Computed values

Sr2NI [P63/mmc], at 0.5 GPa by HSE → theoretical Eg 2.83 eV
HfTiSe4 [C2/m] by r2SCAN+D3(BJ) (remark: doubtful: the gap is so narrow that the bands may be crossed or inverted) → theoretical Eg 0.09 eV
SnGe2SiS8 [P-4], lattice parameters set to SnGe2SiSe8 values by HSE → theoretical Eg 3.40 eV
SrTaNO2 [Ima2] by HSE → theoretical Eg 1.79 eV; vs expt.: SrTaNO2 (alloy, I4/mcm): band gap = 2.11 eV
YIrAl [P-62m] by vdW-DF-C09 → theoretical Eg 0.00 eV
BaMoBiO6 [P312], on the lattice of BaMoSbO6 by GGA-PBEsol → theoretical Eg 0.00 eV
Ga4AlP4Sb [Imm2] by rSCAN → theoretical Eg 0.98 eV
HfCuNiAl [P6_3mc] by GGA-PBEsol → theoretical Eg 0.00 eV
BeS [P4_2/mnm], +3% isotropic strain within the (001) plane by HSE → theoretical Eg 4.44 eV; vs expt.: unstrained BeS (F-43m): band gap = 5.5 eV
ordered PbS0.25Se0.75 [R-3m] by r2SCAN50+SOC → theoretical Eg 1.78 eV
CoPdAg2In [P3m1], +2.4% isotropic strain within the (0001) plane by HSE → theoretical Eg 0.00 eV
ordered Na0.5Li1.5Te [P-4m2] by TASK → theoretical Eg 4.26 eV
Cd2ZnSe3 [Cm] by r²SCAN → theoretical Eg 1.12 eV; vs expt.: Cd2ZnSe3 (alloy, P63mc): band gap = 1.99 eV (295 K, photoluminescence)
scheelite-type BiAsO4, -1% isotropic strain within the (110) plane by GGA-PBEsol → theoretical Eg 2.86 eV
YTiPtPd [F-43m], lattice parameters set to YScPtPd values by HSE → theoretical Eg 0.00 eV
SnClI [C2/m] by GLLB-SC → theoretical Eg 3.61 eV
LuCo2 [I4_1/amd] by HSE → theoretical Eg 0.00 eV; vs expt.: LuCo2 (Fd-3m): band gap = 0 eV (a metal, no gap)
In4GeSb2S [I-42m] by HSE → theoretical Eg 0.25 eV
CaZnAsH [R-3m], lattice parameters set to CaZnPH values by HSE → theoretical Eg 1.20 eV
ordered Hg0.2Zn0.8Te [I-4m2], P = 6 GPa by HSE → theoretical Eg 1.99 eV
CuAlSeS [Cm] by LDA → theoretical Eg 0.00 eV
beta-MoB [Cmcm], +2.4% biaxial strain in the (100) plane by HSE → theoretical Eg 0.00 eV; vs expt.: unstrained MoB (β, Cmcm): band gap = 0 eV (metallic, no gap)
YPb2SbO6 [C2/m], +4.5% [001]/[010] shear strain by r²SCAN → theoretical Eg 2.74 eV
Ag2AlAsS4 [P1] by HISS → theoretical Eg 2.75 eV